| Formula | Symmetry | System | Method | Result | experiment |
|---|---|---|---|---|---|
| Cu2HgSnSSe3 | Amm2 | - | PET-OMat-S (machine-learned potential) | volume 24.8 Å³/atom | - |
| InPPd2Zr2 | #122 | +0.75% biaxial strain in the (100) plane | HSE06 hybrid DFT | calculated smallest direct gap 0.679 eV; median energy of the optical transitions 2.815 eV | - |
| TaPt5 | P4/mmm | - | DFT (PBEsol) | volume 15.4 Å³/atom | - |
| CuMnPt12Ta2 | #139 | +1% biaxial strain in the (001) plane | r2SCAN meta-GGA | magnetic moment 0.31 μB/atom | - |
| 2H-NbSe2 | - | +2% uniaxial strain along [11-20] | HSE06+D3(BJ) | calculated band gap 0.00 eV | unstrained NbSe2 (P63/mmc): band gap = 0 eV (a metal, no gap) |
| Al2FeRh | #123 | - | PBEsol+SOC | density of states within about 0.2 eV of the Fermi level 0.661 states/eV per atom; largest spin moment on one atom 0.437 μB; largest orbital moment on one atom, in size 0.027 μB | - |
| MnFeCo2Pb2 | Pmc21 | on the lattice of MnFeCo2Ge2 | DFT (PBEsol) | magnetic moment 0.94 μB/atom | - |
| La2Ni4Sb2CN | C2/m | +1.5% uniaxial strain along [010] | HSE06 hybrid DFT | density of states within about 0.2 eV of the Fermi level 0.383 states/eV per atom; energy relative to the unstrained cell 1.380 meV/atom; uniaxial stress, positive in tension 1.858 GPa | - |
| MgPbSnTe3 | #44 | +1% biaxial strain in the (100) plane | MACE-MPA-0 (machine-learned potential) | energy relative to the unstrained cell 1.394 meV/atom; mean in-plane stress, positive in tension 0.692 GPa | - |
| Li2MnS4Sn | #7 | - | MACE-MPA-0 (machine-learned potential) | formation energy -0.86 eV/atom | - |
| Co4SnU | #216 | +0.5% uniaxial strain along [111] | PET-OMat-S (machine-learned potential) | energy relative to the unstrained cell 0.151 meV/atom; uniaxial stress, positive in tension 0.758 GPa | - |
| CoSiZr | #62 | +1.2% biaxial strain in the (010) plane | HSE06 hybrid DFT | density of states within about 0.4 eV of the Fermi level 0.464 states/eV per atom; energy relative to the unstrained cell 4.281 meV/atom; mean in-plane stress, positive in tension 3.832 GPa | - |
| Ti5V2 | #139 | - | r2SCAN meta-GGA | volume 16.2 Å³/atom | - |
| Br12Na4Pb3Sn | #87 | - | MACE-MPA-0+D3(BJ) (machine-learned potential) | volume 36.1 Å³/atom | - |
| BaS4SrTi | #107 | - | SevenNet-l3i5 (machine-learned potential) | shear modulus (Hill average) 25.84 GPa; Young's modulus (Hill average) 66.96 GPa; elastic constant C11 94.49 GPa; elastic constant C12 29.25 GPa; elastic constant C13 35.66 GPa; elastic constant C33 102.9 GPa | - |
| BiS3Sb3 | #166 | +2% biaxial strain in the (0001) plane, other dimensions held | HSE06+D3(BJ) | density of states within about 0.4 eV of the Fermi level 0.072 states/eV per atom | - |
| O6Ta2Zn | #136 | - | WC | calculated smallest direct gap 2.856 eV | O6Ta2Zn (Pbcn): band gap = 4.36 eV |
| Cr3Sb2V3 | #155 | at 20 GPa | WC | density of states within about 0.2 eV of the Fermi level 0.724 states/eV per atom | - |
| CoIr4Zn | #123 | - | PBEsol+DMFT | largest lasting moment of a d shell in the paramagnet 0.640 μB; largest instantaneous moment of a d shell 1.581 μB; mass enhancement of the quasiparticles 1.410 | - |
| Co3IrNi2Ru2 | #47 | +1.5% biaxial strain in the (001) plane | r2SCAN+rVV10 | density of states within about 0.2 eV of the Fermi level 0.858 states/eV per atom; spin polarisation near the Fermi level 10.95 %; largest spin moment on one atom 1.952 μB | - |
| D019 Co3Mo | - | -3% uniaxial strain along [1-100] | EAM (force field) | volume 12.5 Å³/atom | unstrained Co3Mo (P63/mmc): volume = 11.69 Å³/atom (diffraction) |
| ordered LaMg2.5Zn1.5 | #5 | - | r2SCAN meta-GGA | formation energy -0.10 eV/atom | - |
| Hg3Mg3SSe5 | #156 | - | DFT (PBEsol) | volume 27.0 Å³/atom | - |
| ordered LiIn0.5Al0.5STe0.5Se0.5 | #1 | - | PET-MAD-S 1.6 (machine-learned potential) | volume 24.5 Å³/atom | - |